First-principles data

According to PET-OMat-S (machine-learned potential), a neutral scandium antisite on the barium site in BaSc2HfO6 [Pmc2_1, No. 26] (40-atom supercell, elemental reference states) has an E_form of -1.13 eV.

According to DFT-r2SCAN, the (001) face of Ba2Sr2Zn [I4/mmm, No. 139] (13.4 Å slab) has a γ_surf of 0.39 J m⁻².

At the DFT-HSE06 level, a neutral vacancy on the copper sublattice (site 1 of 3) in Cu5Ge [C2/m, No. 12] (36-site supercell) shows an electronic DOS in a window of about ±0.4 eV centered on the Fermi energy of 0.235 states/eV per atom.

According to DFT-r2SCAN, Nb substituting for Zn in zinc-blende ZnS [F-43m] (1 in 16) has an energy of substitution of 2.82 eV.

At the DFT-HSE06 level, C substituting for N (site 8 of 8) in Ta2W5MoN8 [P1] (1 in 16) (remark: doubtful: the cell isn't fully relaxed) shows an energy of substitution of -0.58 eV.

According to DFT-HSE06, a neutral indium antisite on the nickel site in InNiSn [F-43m, No. 216] (24-atom supercell, elemental reference states) (remark: doubtful: it includes the strain energy of another functional's geometry) has an E_form of 2.07 eV.

At the WC level, LaAgSeSO8 [P3m1, No. 156] shows a formation energy of -1.49 eV/atom.

At the DFT-r2SCAN level, the (010) face of Ti3C2N [Immm, No. 71] (8.5 Å slab) shows an average distance from each atom to its closest neighbor of 2.084 Å, a distance between the top and bottom atomic planes of the slab of 6.499 Å and a shortest interatomic contact of 2.008 Å.

At the HSEsol+SOC level, a free-standing 2D crystal of Hf2ZrS3Se3 [P31m, No. 157] (layer count 2) (remark: doubtful) shows an ionization energy of 6.26 eV.

According to PBEsol+D3(BJ), Ga substituting for Sb in tetradymite-type Sb2SeTe2 [R-3m] (1 in 14) (remark: doubtful: it includes the strain energy of another functional's geometry) has an energy of substitution of -0.06 eV.

According to r2SCAN+SOC, Pt substituting for Rh in MgRh2 [Fd-3m] (1 in 16) has an electronic DOS in a window of about ±0.4 eV centered on the Fermi energy of 0.883 states/eV per atom.

According to rev-vdW-DF2, a neutral S-on-Se antisite (site 3 of 3) in Hf2Zr2S5Se3 [Pm] (24-atom cell, from the pure elements) (remark: doubtful: it includes the strain energy of another functional's geometry) has an E_form of -0.56 eV.

At the DFT-PBEsol level, the (010) face of tin sesquiselenide [Pnma, No. 62] (6.0 Å slab) (remark: doubtful: the cells may differ in a second way, such as a distortion that only some of them made, so their differences needn't come from the stated change) shows an ionization energy of 5.56 eV.

At the r2SCAN+SOC level, a neutral interstitial boron atom in Ca2PdZn7 [P-4m2, No. 115] (30-atom supercell, elemental reference states) (remark: doubtful: it includes the strain energy of another functional's geometry) shows an E_form of 1.42 eV.

According to DFT-PBEsol, NaCl-type cupric oxide has a V/N of 9.1 Å³/atom. Experimentally, CuO (C2/c) has a volume of 10.13 Å³/atom (diffraction).

According to DFT-HSE06, chlorine on the oxygen site (next to 1 Ca, 1 Te and 1 Zr) in CaZr2TeO8 [Cmmm, No. 65] (1 in every 16 substituted) (remark: doubtful) has a computed width of the largest electronic gap close to EF of 2.056 eV.